Simulation summary

Task: estimate the GGA-PBEsol result for Mg2CdZnTe4 (P3m1).
Answer: elastic constant C13 27.20 GPa, elastic constant C33 70.24 GPa, elastic constant C44 10.92 GPa, Poisson's ratio (Hill average) 0.349, longitudinal speed of sound in a polycrystal 3.486 km/s and transverse speed of sound in a polycrystal 1.680 km/s

Task: estimate the r²SCAN result for InGa2AsSb2 (I-4m2).
Answer: lattice constant a 4.322 Å, lattice constant c 18.47 Å, density 5.515 g/cm³ and mean distance to the nearest neighbour 2.616 Å

Task: estimate the LDA (VWN) result for BaAg2Si2 (I4/mmm) (-2% biaxial strain in the (110) plane).
Answer: calculated band gap 0.00 eV

Task: estimate the GGA-PBEsol result for Y2Mn2Ga (Cmmm).
Answer: lowest optical phonon at the zone centre (negative if imaginary) 109.7 cm⁻¹

Q: What does LDA give for wurtzite aluminium antimonide (+1.5% biaxial strain in the (0001) plane)?
A: The calculated smallest direct gap is 0.697 eV.
In the lab, unstrained AlSb (cubic) shows a smallest direct gap of 2.3 eV (4.2 K, at the Γ point).

Task: estimate the GGA-PBEsol result for CuHg2InTeS3 (P1).
Answer: shear modulus (Hill average) 19.17 GPa, Young's modulus (Hill average) 51.96 GPa, Poisson's ratio (Hill average) 0.355, longitudinal speed of sound in a polycrystal 3.575 km/s, transverse speed of sound in a polycrystal 1.694 km/s and elastic Debye temperature 194.2 K

Q: What does r²SCAN give for Nb2V3Fe (R-3m) (-1.5% biaxial strain in the (0001) plane) (remark: without LO-TO splitting)?
A: The highest zone-center phonon frequency is 415 cm⁻¹.

Task: estimate the RS-DDH result for aluminum monophosphide (P4_2/mnm) (+1% biaxial strain in the (100) plane).
Answer: calculated band gap 2.44 eV
When unstrained AlP (F-43m) is measured, the band gap is 2.45 eV (300 K).

Task: estimate the GGA-PBEsol result for Hg4SSe3 (Pmmm).
Answer: volume 22.2 Å³ per atom

Task: estimate the GGA-PBEsol result for Sr3S2Se (P-3m1).
Answer: lowest optical phonon at the zone centre (negative if imaginary) 84.56 cm⁻¹, mean electronic relative permittivity 5.048, long-wavelength refractive index (mean over directions) 2.247 and birefringence (extraordinary less ordinary index) -0.004

Q: What does r²SCAN give for Sr3PbSe4 (P4/mmm) (-0.5% biaxial strain in the (001) plane) (remark: without LO-TO splitting)?
A: The highest zone-center phonon frequency is 157 cm⁻¹.

Task: estimate the r²SCAN result for BeZn3Te4 (P3m1) (remark: without LO-TO splitting).
Answer: highest zone-center phonon frequency 457 cm⁻¹

Q: What does LDA give for VNO2F6 (Cmmm)?
A: The calculated smallest direct gap is 3.204 eV.

Q: What does vdW-DF3-opt1 give for ZrTa2Mo (P4/mmm)?
A: The volume is 18.1 Å³ per atom.

Task: estimate the HISS result for Li5InF8 (I-4m2).
Answer: calculated band gap 9.05 eV

Task: estimate the GGA-PBEsol result for V3Mn6ZnCd2 (Cmmm) (remark: doubtful).
Answer: density of states within about 0.4 eV of the Fermi level 0.669 states/eV per atom, spin polarisation near the Fermi level -32.87 %, shear modulus (Hill average) 76.60 GPa, Young's modulus (Hill average) 196.1 GPa, highest zone-centre vibration of the computed cell 297.5 cm⁻¹ and largest spin moment on one atom 2.044 μB

Task: estimate the GAM result for ScCuTe2 (P-421m).
Answer: calculated band gap 0.59 eV

Task: estimate the LDA result for AgAlS2 (P3m1) (-1.6% biaxial strain in the (11-20) plane).
Answer: calculated band gap 1.65 eV
When unstrained AgAlS2 (I-42d) is measured, the band gap is 3.13 eV (single crystal, room-temperature gap).

Q: What does PET-OMAD-S+D3(BJ) (machine-learned potential) give for Ag2HgSnS3Se (Cm)?
A: The lowest optical phonon at the zone centre (negative if imaginary) is 17.22 cm⁻¹.

Q: What does mBEEF give for HfSc3Ta4Ga4 (I4mm) (-4.5% uniaxial strain along [100])?
A: The density of states within about 0.4 eV of the Fermi level is 0.740 states/eV per atom.

Task: estimate the MACE-MPA-0 (machine-learned potential) result for Nb2MoO8 (Cm).
Answer: highest zone-centre vibration of the computed cell 839.3 cm⁻¹

Q: What does HSE06+D3(BJ) give for In3Ga3S3TeSe2 (P31m)?
A: The mean electron effective mass is 0.16 electron masses.

Task: estimate the HSE result for Zr6AuSn (Pm-3).
Answer: calculated band gap 0.00 eV

Q: What does GGA-PBEsol give for MgZn4Te4S (I-4) (remark: without LO-TO splitting)?
A: The highest zone-center phonon frequency is 284 cm⁻¹.